compound  symmetry  lab value  functional  remark  highest optical phonon frequency at Γ [cm⁻¹]
CaSnS3  R-3, No. 148  -  r2SCAN  without LO-TO splitting  337
Ba4Ag4Si2Te9  Pbam, No. 55  -  r2SCAN+rVV10  without LO-TO splitting  479
half-Heusler titanium cobalt antimonide  -  highest zone-centre phonon = 264 cm⁻¹ (half-Heusler, 300 K, Raman spectroscopy)  r2SCAN  without LO-TO splitting  261
hexagonal Li3Sb  P63/mmc  -  r2SCAN  without LO-TO splitting  427
MgPSeS2  C2/m, No. 12  -  r2SCAN+rVV10  without LO-TO splitting  567
Ba3Sc(CO3)F7  Cmcm, No. 63  -  r2SCAN  has imaginary modes; without LO-TO splitting  1573
NiAs-type titanium monoselenide  -  -  r2SCAN  has imaginary modes; without LO-TO splitting  278
MgZnSnO4  Imma, No. 74  -  r2SCAN  without LO-TO splitting  654
calcite-type zinc carbonate  -  highest zone-centre phonon = 1408 cm⁻¹ (powder, Raman)  r2SCAN  without LO-TO splitting  1417
YZr2F11  Ibam, No. 72  -  r2SCAN  without LO-TO splitting  662
Ba2Zn(BO3)2  R-3m, No. 166  -  r2SCAN  without LO-TO splitting  1209
YAgCr2O8  I-4m2, No. 119  -  r2SCAN  without LO-TO splitting  936
Sr2AlSbS5  Cmc21, No. 36  -  r2SCAN  has imaginary modes; without LO-TO splitting  490
vanadium pentoxide  P-1, No. 2  V2O5 (Pmmn): highest zone-centre phonon = 992 cm⁻¹ (Raman spectroscopy)  r2SCAN  without LO-TO splitting  979
vimsite (calcium metaborate dihydrate)  -  -  r2SCAN  without LO-TO splitting  3698
K2In2B2P4O16(OH)2  P-1, No. 2  -  r2SCAN  without LO-TO splitting  3724